Simulation summary

When Al6 Bi1 Ga2 P6 Sb1 (Cm, no. 8) (pressure: 1 GPa) is calculated with PBEsol, the average volume per atom is 22.3 Å³ per atom. We ran GFN1-xTB (tight binding) on Pd7Hg (Fm-3m) and found that its average volume per atom is 15.7 Å³ per atom. When the silver indium selenide AgInSe2 (Imma, no. 74) is calculated with r2SCAN, the average volume per atom is 22.5 Å³ per atom. Experimentally, AgInSe2 (I-42d) has a volume of 27.27 Å³/atom (diffraction). We ran PET-OMat-S (machine-learned potential) on CoPdAu2In intermetallic (P3m1, no. 156) (-1% uniaxial deformation along [0001]) and found that its average volume per atom is 18.6 Å³ per atom. When the magnesium manganese selenide Mg2MnSe3 (Imm2, no. 44) (pressure: 2 GPa) is calculated with PBEsol, the average volume per atom is 24.6 Å³ per atom. When the lead ruthenium sulfide PbRu2S6 (P-31m, no. 162) (pressure: 2 GPa) is calculated with r2SCAN, the average volume per atom is 18.5 Å³ per atom. We ran rVV10 on HgSnS2 (Amm2) and found that its average volume per atom is 24.2 Å³ per atom. When the barium titanium tin oxide Ba2TiSnO6 (P4/mmm, no. 123) (33% unlike-species pairs, P4/mmm ordering) is calculated with PET-OMat-S+D3(BJ) (machine-learned potential), the average volume per atom is 13.6 Å³ per atom. When AgZnNbO4 (C2) (I-4 order) is calculated with MACE-MPA-0 (machine-learned potential), the average volume per atom is 17.5 Å³ per atom. When Mn3Fe2Co2 intermetallic (Fmmm, no. 69) (pressure: 3 GPa) is calculated with r2SCAN, the average volume per atom is 12.5 Å³ per atom. We ran MACE-MPA-0 (machine-learned potential) on As1 Si1 (Pnnm, no. 58) (pressure: 8 GPa) and found that its average volume per atom is 18.8 Å³ per atom. We ran PBEsol on the niobium oxide Nb4O5 (I4/m, no. 87) and found that its average volume per atom is 10.7 Å³ per atom. Experimentally, Nb4O5 (P42/nmc) has a volume of 11.83 Å³/atom (diffraction). When the niobium silicide Nb5Si3 (I4/mcm, no. 140) (+1.5% uniaxial deformation along [100]) is calculated with PET-OMAD-S (machine-learned potential), the average volume per atom is 16.0 Å³ per atom. As measured, unstrained Nb5Si3 (I4/mcm) has a volume of 15.91 Å³/atom (diffraction). We ran PET-OMat-S (machine-learned potential) on Co2AuSn intermetallic (P4/mmm, no. 123) (-2% isotropic strain within the (100) plane) and found that its average volume per atom is 14.4 Å³ per atom. We ran r2SCAN on ordered Sn0.5Ge0.5Se0.125S0.125Te0.75 (P-1, no. 2) and found that its average volume per atom is 28.1 Å³ per atom. We ran r2SCAN+rVV10 on GeSb6S10 (R-3m) and found that its average volume per atom is 23.7 Å³ per atom. When the manganese phosphide Mn2P (P6_3/mmc, no. 194) is calculated with revTPSS (remark: doubtful: it relaxed to a cell whose proportions differ from the given one's by over 8%), the average volume per atom is 10.9 Å³ per atom. As measured, Mn2P (P-62m) has a volume of 12.26 Å³/atom (diffraction). We ran revTPSS on RuAl2 (I4/mmm) (+0.5% uniaxial strain along [001]) and found that its average volume per atom is 13.7 Å³ per atom. When Br2 I4 In2 Sn1 (C2/m, no. 12) is calculated with HSE06, the average volume per atom is 41.3 Å³ per atom. We ran AM05 on the zirconium nickel palladium silicide ZrNiPdSi2 (I-4m2, no. 119) and found that its average volume per atom is 14.5 Å³ per atom. We ran r2SCAN on ordered Ga0.375Al0.625As (Cm, no. 8) and found that its average volume per atom is 22.8 Å³ per atom. When CaCu2Al (R-3m) is calculated with MACE-MPA-0 (machine-learned potential), the average volume per atom is 19.6 Å³ per atom. We ran PBEsol on TaRuCoAl intermetallic (Pmmm, no. 47) and found that its average volume per atom is 13.6 Å³ per atom. When Pt2NiAg3 intermetallic (C2/m, no. 12) is calculated with EAM (force field), the average volume per atom is 14.9 Å³ per atom.